Calculated properties

Task: estimate the r2SCAN result for a freestanding sheet of GeWTe<sub>3</sub> (on the lattice of GeCrTe3).
Answer: calculated bandgap 0.21 eV

Task: estimate the PBEsol0 result for 2H-WSe2 [P63/mmc] (at 1.5 GPa).
Answer: calculated bandgap 1.86 eV
In the lab, WSe2 (2H, P63/mmc) at ambient pressure shows a band gap of 1.2 eV.

Task: estimate the PBEsol result for Al<sub>3</sub>GaO<sub>6</sub> [R3, #146] (+3% uniaxial strain along [0001]).
Answer: V/N 9.0 A^3/atom

Task: estimate the PBE result for Fe<sub>3</sub>CrO<sub>6</sub> [R3, #146] (+2% biaxial strain in the (0001) plane, other dimensions held).
Answer: magnetization M 0.20 μ_B/atom

Q: What does PET-OMAD-S (machine-learned potential) give for AlScN<sub>2</sub> [P4/mmm, #123]?
A: The B<sub>0</sub> is 207 GPa.

Q: What does MACE-MPA-0 (machine-learned potential) give for NbTa3Co8 [P3m1]?
A: The V/N is 12.8 A^3/atom.

Task: estimate the PET-OMat-S (machine-learned potential) result for Hg<sub>5</sub>S<sub>2</sub>Se<sub>2</sub>Te [C222, #21].
Answer: V/N 30.4 A^3/atom

Task: estimate the PBE result for ScGaN2 [P4/mmm] (on the lattice of ScAlN2).
Answer: B<sub>0</sub> 247 GPa

Q: What does PET-OMAD-S (machine-learned potential) give for AlGaAsSb [C2/m, #12]?
A: The V/N is 20.2 A^3/atom.

Task: estimate the rev-vdW-DF2 result for TiSn3S7Se [P3m1].
Answer: V/N 22.6 A^3/atom

Q: What does HSE06 give for TiZrS<sub>4</sub> [P-3m1, #164] (+3.6% shear strain between [0001] and [1-100]) (remark: doubtful: the step to a band edge, which was taken from another method's bands, may not hold here)?
A: The calculated direct gap E<sub>g</sub>,dir is 1.037 eV.

Q: What does r2SCAN give for Hf2Zr2C3N [R-3m] (-1% biaxial strain in the (0001) plane)?
A: The length of lattice vector a is 3.254 angstrom, the c is 32.37 angstrom, the volumetric mass density is 9.895 g/cm^3, the mean nearest-neighbor separation is 2.278 angstrom, the shortest N–X distance (X in the first shell) is 2.326 angstrom and the maximum first-shell N–neighbour separation r<sub>max</sub> is 2.326 angstrom.

Task: estimate the MACE-MPA-0 (machine-learned potential) result for Ti<sub>2</sub>NiCoO<sub>6</sub> [R3, #146].
Answer: G<sub>VRH</sub> 72.34 GPa, Young's modulus (Voigt–Reuss–Hill average) 191.3 GPa, elastic stiffness coefficient c<sub>11</sub> 305.4 GPa, elastic stiffness coefficient c<sub>12</sub> 152.0 GPa, elastic stiffness coefficient c<sub>13</sub> 112.9 GPa and elastic stiffness coefficient c<sub>33</sub> 260.4 GPa

Task: estimate the PBE result for Zn<sub>3</sub>Ca<sub>2</sub>O<sub>5</sub> [Immm, #71].
Answer: ΔH<sub>f</sub> -1.88 eV atom⁻¹

Task: estimate the PBE result for Cr<sub>2</sub>Sr<sub>3</sub>Ge<sub>2</sub> [Pbcm, #57].
Answer: ΔH<sub>f</sub> -0.04 eV atom⁻¹

Q: What does PBE give for Nb<sub>3</sub>AsP<sub>2</sub> [Cm, #8] (Cm order with 50% unlike pairs)?
A: The V/N is 16.7 A^3/atom.

Q: What does GW (G₀W₀@PBE) give for MgZnPI [P3m1] (at 8 GPa)?
A: The calculated direct gap E<sub>g</sub>,dir is 2.200 eV.

Q: What does r2SCAN give for Ni<sub>3</sub>LiNa<sub>2</sub>O<sub>6</sub> [P-1, #2] (-4.5% biaxial strain in the (010) plane, other dimensions held)?
A: The magnetization M is 0.25 μ_B/atom.

Task: estimate the PBE+D3(BJ) result for Sb2CO5 [Imm2] (at 4.5 GPa) (remark: doubtful).
Answer: hole effective mass m<sub>h</sub>* harmonically averaged over directions 1.303 m0

Q: What does EAM (force field) give for WMo3 [P2/m] (-1.2% uniaxial strain along [001])?
A: The E<sub>strain</sub> is 2.525 meV atom⁻¹ and the longitudinal stress in uniaxial tension (+) or compression (−) is -4.283 GPa.

Q: What does PBE+D3(BJ) give for HfSe2 [P-3m1] (on the lattice of HfS2)?
A: The density of states within about 0.2 eV of the Fermi energy is 0.115 states/eV per atom.

Task: estimate the PBE+D3(BJ) result for In [R-3m, #166] (remark: doubtful: the k-mesh, or the interpolation on it, may be too coarse).
Answer: highest Gamma-point phonon wavenumber of the calculated cell 139.1 1/cm

Q: What does LDA give for a freestanding sheet of ZrSSe (on the lattice of SnSSe)?
A: The hole effective mass m<sub>h</sub>* harmonically averaged over directions is 0.190 m0.

Q: What does revTPSS give for Rh<sub>6</sub>CoMn [P4/mmm, #123] (on the lattice of MnCoPt6)?
A: The magnetization M is 0.89 μ_B/atom.

Task: estimate the optB88-vdW result for PbSc<sub>3</sub>C [Pm-3m, #221].
Answer: density of states within about 0.2 eV of the Fermi energy 0.531 states/eV per atom

Q: What does AM05 give for Ti<sub>2</sub>FeS<sub>4</sub> [C2/m, #12] (+3% biaxial strain in the (001) plane) (remark: doubtful: the average over energy may be far from the value at the Fermi level itself, and can even change the other way)?
A: The density of states within about 0.2 eV of the Fermi energy is 0.566 states/eV per atom.

Q: What does r2SCAN give for Mg4GeSiO8 [P3m1] (+1.6% uniaxial strain along [0001]) (remark: doubtful: the differences between the cells may be largely numerical noise or rounding)?
A: The electron effective mass m* is 0.43 m0.

Task: estimate the SevenNet-l3i5 (machine-learned potential) result for antiperovskite Co<sub>4</sub>N (+0.8% uniaxial strain along [111]).
Answer: E<sub>strain</sub> 0.259 meV atom⁻¹ and longitudinal stress in uniaxial tension (+) or compression (−) 1.004 GPa

Q: What does PBE+D3(BJ) give for W2Nb2Se7Te [Pm]?
A: The V/N is 20.9 A^3/atom.

Task: estimate the r2SCAN result for NbMo [Cmmm].
Answer: softest optical mode frequency at q = 0 (negative if unstable) 197.5 1/cm

Task: estimate the PW91 result for HfTi2NbN4 [P2/m] (at 8 GPa).
Answer: V/N 10.2 A^3/atom

Task: estimate the LDA result for PtSnHfSe<sub>6</sub> [P3m1, #156] (+2% uniaxial strain along [1-100]).
Answer: E<sub>strain</sub> 2.952 meV atom⁻¹ and longitudinal stress in uniaxial tension (+) or compression (−) 2.115 GPa